First-principles data

ordered Zr0.5Ti0.5Si (P2_1/m) / PBEsol / E_f -0.91 eV per atom
Bi4SeTe5, sheet, +2% uniaxial strain along a shortest lattice vector, other dimensions held / PBEsol+D3 (remark: doubtful) / VBM depth below vacuum 5.72 eV
Ni3O4 (Fd-3m), +1.2% shear strain between [001] and [110] / PBE / average DOS within approximately ±0.4 eV of the Fermi level 0.619 states/eV per atom
Cu2GaO4Sc (P-3m1) / PBEsol / ρ_calc 5.413 g cm⁻³ / average nearest-neighbor distance ⟨dNN⟩ 1.881 angstrom / lattice constant a 3.085 angstrom / lattice constant c 11.38 angstrom / average distance from the Sc site to its 6 nearest neighbors 2.074 angstrom
AgCl6Li5 (P-3m1), [1-100] axis strained uniaxially by -3% / PET-MAD-S 1.6 (machine-learned potential) / strain energy per atom 2.601 meV per atom / uniaxial stress (tension positive) -1.607 GPa
B20 AlPt (P2_13) / PET-OMAD-S (machine-learned potential) / wavenumber of the lowest-lying optical phonon at the Brillouin zone centre (negative if imaginary) 89.63 cm⁻¹
CoNi2Ru (R3m) / PBE / average DOS within approximately ±0.2 eV of the Fermi level 1.297 states/eV per atom / spin polarisation of the electronic states near the Fermi level -20.85 % / maximum spin magnetic moment on a single atom 1.708 μ_B
LuGa2AlO6 (Cm) / HSE06@PBE / computed energy gap 4.71 eV
Cd2S3SeZn2 (Pmm2) / Stillinger-Weber (force field) / bulk modulus K 70 GPa
InGa2AlO6 (Cm), -1% uniaxial strain along [100] / SevenNet-l3i5 (machine-learned potential) / strain energy per atom 0.473 meV per atom / uniaxial stress (tension positive) -1.324 GPa
Ba2InNbO6 (P4/mmm) / HSE03 / computed energy gap 0.99 eV
Cu4ScY3 (Im-3m) / PBE / lattice constant a 6.861 angstrom / ρ_calc 5.820 g cm⁻³ / average nearest-neighbor distance ⟨dNN⟩ 2.971 angstrom / distance from yttrium to the closest atom in its first coordination shell 2.971 angstrom / maximum first-shell Y–neighbour separation r_max 2.971 angstrom
O6PbSc2Sn (Pmn2_1) / MACE-MPA-0 (machine-learned potential) / mean atomic volume 13.0 Å3/atom
AuNa2 (I4/mcm) / rSCAN (remark: doubtful: it includes the strain energy of another functional's geometry) / E_f -0.29 eV per atom
Hf3TiO8 (P-4m2) / r²SCAN / E_f -3.69 eV per atom
Co9TaTiW (P4mm) / MACE-MPA-0 (machine-learned potential) / elastic modulus C44 151.1 GPa
Ga5P4As (Imm2) / GFN1-xTB (tight binding) / bulk modulus K 67 GPa
CoGe4NiPd2 (Pm), under biaxial strain of -1% in the (001) plane / PBEsol / average DOS within approximately ±0.2 eV of the Fermi level 0.307 states/eV per atom / strain energy per atom 2.082 meV per atom / half-trace of the in-plane stress tensor (compression negative) -2.315 GPa
CrB-type CaSi, [010] axis strained uniaxially by -3% / PBEsol / average DOS within approximately ±0.2 eV of the Fermi level 0.419 states/eV per atom / mean Fermi speed 3.469 10⁵ m/s / strain energy per atom 6.116 meV per atom / uniaxial stress (tension positive) -3.131 GPa
AlGaO6Sc2 (Cm), [100] axis strained uniaxially by -0.75% / PBEsol / strain energy per atom 0.301 meV per atom / uniaxial stress (tension positive) -0.968 GPa
BiSSbTe2, 2D sheet / PBE+SOC / computed lowest direct band-gap energy E_dir 0.652 eV
ordered Hf0.25Ti0.75O2 (Cmmm), under biaxial strain of -1.5% in the (100) plane / GFN1-xTB (tight binding) (remark: doubtful) / electron effective mass m* 3.86 m_0
MoWS6 (P4mm) / PBE (remark: doubtful) / lattice constant c 6.594 angstrom
IMgScSe2 (I-4m2) / PBEsol / Debye temperature ΘD from the average sound velocity 191.4 K
Fe4TeSeO12 (Cmmm) / HSEsol / magnetic moment per atom 0.22 μB/atom
O6Pb2SbTa (P4/mmm) / MACE-MPA-0 (machine-learned potential) (remark: without LO-TO splitting) / highest-frequency Γ mode without LO–TO splitting 672 cm⁻¹
AgAl (C2/m), at the lattice parameters of AlCu / r²SCAN / average DOS within approximately ±0.2 eV of the Fermi level 0.164 states/eV per atom
Y2AlInN4 (R3m) / MACE-MPA-0+D3(BJ) (machine-learned potential) / elastic modulus C44 88.23 GPa / polycrystalline Poisson's ratio ν (Hill average) 0.290 / longitudinal wave speed cL in a polycrystal 6.985 km/s / vt (polycrystal) 3.799 km/s / Debye temperature ΘD from the average sound velocity 543.8 K
AlAsB3N3 (Pmm2) / r2SCAN+D3(BJ) / lattice constant a 2.830 angstrom / length of lattice vector b 6.635 angstrom / lattice constant c 5.078 angstrom / ρ_calc 3.071 g cm⁻³ / average nearest-neighbor distance ⟨dNN⟩ 1.554 angstrom
Cs2F6LiY (Fm-3m) / PBE0@PBE / computed lowest direct band-gap energy E_dir 10.95 eV
Mg4O8SnZr (F-43m) / rigid-ion Morse (force field) / longitudinal wave speed cL in a polycrystal 6.662 km/s / vt (polycrystal) 2.765 km/s / Debye temperature ΘD from the average sound velocity 407.4 K
KO3 (I4/mcm) / PBE / mean atomic volume 17.5 Å3/atom; vs experiment: volume 16.35 Å³/atom (diffraction)